Computed values

Formula & Symmetry & System & Functional & Remark & Result & observed \\
\hline
orthorhombic LuAlTa$_2$O$_8$ & Immm, #71 & - & mBJ & - & hole effective mass (harmonic mean over directions) 1.528 m_e & - \\
trigonal Mg$_3$CdHg$_5$Zn$_3$S$_{12}$ & P31m, #157 & - & GGA-PBEsol & - & hole effective mass (harmonic mean over directions) 0.293 m_e; alloy formation enthalpy from the P3m1 parent compounds MgCd$_2$ZnS$_4$ and MgHg$_2$ZnS$_4$ 0.073 meV per atom & - \\
monoclinic ordered ZrSe$_{1.5}$S$_{1.5}$ & Pm, #6 & nanosheet, 1 layer thick & LDA & - & hole effective mass (harmonic mean over directions) 0.227 m_e & - \\
P-AuBr & - & - & r2SCAN+D3(BJ) & - & hole effective mass (harmonic mean over directions) 0.695 m_e & - \\
monoclinic Cs$_2$TeSe$_4$ & C2/m, #12 & - & GGA-PBEsol & doubtful & hole effective mass (harmonic mean over directions) 0.683 m_e & - \\
rhombohedral In$_2$Ga$_2$AlP$_5$ & R3m, #160 & - & GGA-PBEsol & - & hole effective mass (harmonic mean over directions) 0.210 m_e; Hill shear modulus 41.23 GPa; VRH-averaged elastic modulus E 104.8 GPa; C$_{11}$ 136.4 GPa; C$_{12}$ 47.44 GPa & - \\
monoclinic In$_2$Al$_5$AsSb$_3$P$_3$ & Cm, #8 & - & GGA-PBEsol & - & hole effective mass (harmonic mean over directions) 0.298 m_e; alloy formation enthalpy from the P1 parent compounds In$_2$Al$_5$AsSb$_6$ and In$_2$Al$_5$AsP$_6$ 30.45 meV per atom & - \\
trigonal ordered InSe$_{0.5}$S$_{0.5}$ & P-3m1, #164 & - & r2SCAN+D4 & - & hole effective mass (harmonic mean over directions) 0.251 m_e & - \\
monoclinic InGaBAlP$_4$ & Pm, #6 & - & r²SCAN & - & hole effective mass (harmonic mean over directions) 0.272 m_e; alloy formation enthalpy from the Amm2 parent compounds InGa$_2$AlP$_4$ and InB$_2$AlP$_4$ 22.25 meV per atom & - \\
monoclinic In$_4$Ga$_6$ScAlN$_{12}$ & Cm, #8 & - & GGA-PBE & doubtful & hole effective mass (harmonic mean over directions) 0.324 m_e & - \\
trigonal ScInGaN$_3$ & P3m1, #156 & - & GGA-PBEsol & - & hole effective mass (harmonic mean over directions) 0.668 m_e; Hill shear modulus 106.6 GPa; VRH-averaged elastic modulus E 272.3 GPa; C$_{11}$ 378.6 GPa; C$_{12}$ 140.0 GPa & - \\
monoclinic ordered InTe$_{0.5}$Se$_{0.5}$ & C2/m, #12 & nanosheet, 1 layer thick & LDA & - & hole effective mass (harmonic mean over directions) 0.881 m_e & - \\
rhombohedral Li$_4$TaNb$_3$O$_{12}$ & R3, #146 & - & GGA-PBEsol & - & hole effective mass (harmonic mean over directions) 2.157 m_e; alloy formation enthalpy from the R3c parent compounds LiNbO$_3$ and LiTaO$_3$ 1.275 meV per atom & - \\
cubic K$_3$RbCd$_4$Cl$_{12}$ & Im-3m, #229 & - & GGA-PBE & doubtful & hole effective mass (harmonic mean over directions) 0.708 m_e & - \\
orthorhombic Li$_4$C$_2$PN$_3$ & Amm2, #38 & - & GGA-PBEsol & doubtful & hole effective mass (harmonic mean over directions) 0.654 m_e & - \\
orthorhombic GeS & - & - & rev-vdW-DF2 & - & hole effective mass (harmonic mean over directions) 0.435 m_e & hole mass = 2.44 m_e (orthorhombic layered, along c, 77 K, ARPES) \\
SiGe5N8 & I-4 & - & GGA-PBE & doubtful & hole effective mass (harmonic mean over directions) 1.481 m_e & - \\
monoclinic K$_2$Na$_2$H$_4$SeS$_3$ & Cm, #8 & - & r²SCAN & - & hole effective mass (harmonic mean over directions) 0.959 m_e; alloy formation enthalpy from the Pm parent compounds KNaH$_2$S$_2$ and KNaH$_2$Se$_2$ -1.068 meV per atom & - \\
tetragonal Cs$_2$SnClI$_5$ & I4mm, #107 & - & GGA-PBE & doubtful: the gap is so narrow that the bands may be inverted & hole effective mass (harmonic mean over directions) 0.980 m_e & - \\
ordered Al0.125In0.125Ga0.75As & I-42m, no. 121 & - & GGA-PBEsol & - & hole effective mass (harmonic mean over directions) 0.103 m_e & - \\
AlCl3 & C2/m & 2D sheet, 2 layers thick & rev-vdW-DF2 & - & hole effective mass (harmonic mean over directions) 1.857 m_e & - \\
2H-MoTe$_2$ & - & nanosheet, 1 layer thick & LDA & - & hole effective mass (harmonic mean over directions) 0.657 m_e & - \\
trigonal K$_{10}$Au$_2$AsP$_3$ & P3m1, #156 & - & GGA-PBEsol & doubtful & hole effective mass (harmonic mean over directions) 2.231 m_e & - \\
monoclinic In$_4$Ga$_2$TeSe$_5$ & Cm, #8 & - & PBE+D4 & - & hole effective mass (harmonic mean over directions) 0.154 m_e & - \\